Calculated properties

Measurements on VRu (Pm-3m) find a volume of 13.50 Å³/atom (diffraction). When B2 VRu is calculated with optB88-vdW, the volume is 13.5 Å³/atom.

Experiment gives Li3Ga2 (R-3m) a volume of 15.30 Å³/atom (diffraction). When the Li-Ga compound Li3Ga2 in R-3m, rhombohedral is calculated with DFT-r2SCAN, the volume is 14.9 Å³/atom.